| formula | space group | case | method | remark | result | experimental value |
|---|---|---|---|---|---|---|
| cubic CaTiO3 | Pm-3m | - | GLLB-SC | - | calculated lowest direct bandgap 4.423 eV | CaTiO3 (orthorhombic perovskite, Pnma): smallest direct gap 3.5 eV (Gamma-Gamma, approximate) |
| SnPtS4 | C2/m | +3% uniaxial strain along [001] | PBE+D3(BJ) | - | electron effective mass 0.57 m0 | - |
| PtPdRu2Si4 | Pm | - | PBE | - | mean bond length between the Ru site and its 10 nearest neighbours 2.673 Å | - |
| H | I4/mmm | -1.2% uniaxial strain along [001] | rev-vdW-DF2 | - | mean NN distance 0.751 Å; average strain perpendicular to the loading direction 0.479 % | - |
| HfTi3O8 | C222 | -3% biaxial strain in the (001) plane | GLLB-SC | doubtful | hole effective mass (harmonic mean over directions) 3.055 m0 | - |
| Rh3Pt | Imm2 | - | PET-MAD-S 1.6 (machine-learned potential) | - | formation energy 0.00 eV atom⁻¹ | - |
| InScO3 | P63/mmc | - | r2SCAN | - | calculated electronic band gap 3.17 eV | - |
| B1 KF | - | -1% uniaxial strain along [001] | PBE+D3(BJ) | - | calculated electronic band gap 6.20 eV | unstrained KF (rocksalt, Fm-3m): band gap 10.7 eV |
| CdHgSTe | P3m1 | +0.5% uniaxial strain along [0001] | SevenNet-0+D3(BJ) (machine-learned potential) | - | ΔE vs. the undeformed cell 0.089 meV per atom; uniaxial stress σ (positive in tension) 0.185 GPa | - |
| YSc2Al3N6 | C2/m | +2% biaxial strain in the (001) plane | PBE0 | - | calculated lowest direct bandgap 3.707 eV | - |
| GeSiO4 | Cmmm | +1% biaxial strain in the (001) plane | PBEsol | - | static dielectric constant κ 13.0 | - |
| SnSiO4 | Cmmm | on the lattice of GeSiO4 | GW (G0W0@PBE) | - | calculated lowest direct bandgap 5.934 eV | - |
| Pb3Se2Te | C2/m | Immm order | GFN1-xTB (tight binding) | - | energy relative to the C2/c ordering 15.69 meV per atom | - |
| RuIr5 | C2/m | -1.2% uniaxial strain along [001] | r2SCAN | - | calculated electronic band gap 0.00 eV | - |
| face-centered cubic Au | - | - | AM05 | - | atomic volume 16.9 Å³ per atom | volume 16.96 Å³/atom (diffraction) |
| AgTlTe | Pnma | -0.8% biaxial strain in the (001) plane | PBE | doubtful | hole effective mass (harmonic mean over directions) 0.522 m0 | - |
| Hg6SSe3Te2 | P3m1 | - | LDA | - | formation energy -0.17 eV atom⁻¹ | - |
| TiMo2ReS8 | Imm2 | +1% uniaxial strain along [100] | rSCAN | - | calculated electronic band gap 0.00 eV | - |
| fluorite-type PtSn2 | - | - | PET-MAD-S 1.6 (machine-learned potential) | without LO-TO splitting | maximum zone-center phonon frequency (no LO-TO splitting) 137 cm^-1 | - |
| gamma-InSe | R3m | -0.5% biaxial strain in the (0001) plane | PET-MAD-S 1.6+D3(BJ) (machine-learned potential) | - | atomic volume 29.0 Å³ per atom | - |
| AuBiTe2 | P3m1 | - | PBE | - | formation energy 0.03 eV atom⁻¹ | - |
| RuCoGa2 | P4/mmm | - | PET-OMat-S (machine-learned potential) | without LO-TO splitting | maximum zone-center phonon frequency (no LO-TO splitting) 228 cm^-1 | - |
| MgCdAl4O8 | F-43m | +1.5% biaxial strain in the (001) plane | SevenNet-0 (machine-learned potential) | - | atomic volume 10.4 Å³ per atom | - |
| LaFeO3 | R-3c | - | PBE | doubtful: it includes the strain energy of another functional's geometry | formation energy -2.54 eV atom⁻¹ | LaFeO3 (Pnma): formation enthalpy -1374 kJ/mol (298 K) |
| ScCo6Sn4Ge2 | P6/mmm | - | PBE | - | lattice parameter a 5.223 Å; lattice constant c 8.302 Å | - |
| AlB7N8 | Fmm2 | - | r2SCAN+D3(BJ) | - | atomic volume 9.3 Å³ per atom | - |
| delafossite AgTaN2 | - | +1% biaxial strain in the (11-20) plane | r2SCAN | - | lattice constant c 19.09 Å; crystal density 9.618 g/cc; mean NN distance 2.106 Å; shortest Ag nearest-neighbour distance 2.123 Å; maximum first-shell Ag–neighbour separation r_max 2.123 Å; lattice strain perpendicular to the (11-20) planes -0.484 % | unstrained AgTaN2 (R-3m): a = 3.141, c = 18.81 Å (powder) |
| KLaTi2O6 | P4/mmm | - | MACE-MPA-0 (machine-learned potential) | - | formation energy -3.20 eV atom⁻¹ | - |
| Mg3SSe2 | P-6m2 | - | PBE | - | formation energy -1.22 eV atom⁻¹ | - |
| Ga2TeSe | P-6m2 | P-6m2 order with 5% unlike pairs | SCAN | - | electron effective mass 0.30 m0 | - |
| HfWZrC3 | P-3m1 | at 15 GPa | PBE | - | lattice parameter a 3.190 Å; lattice constant c 15.47 Å; crystal density 11.92 g/cc; mean NN distance 2.229 Å; mean bond length between the Zr site and its 6 nearest neighbours 2.291 Å | - |
| Ge9Si | I-4m2 | +2.4% shear strain between [001] and [100] | GFN1-xTB (tight binding) | - | ΔE vs. the undeformed cell 1.757 meV per atom; σ_shear 0.972 GPa | - |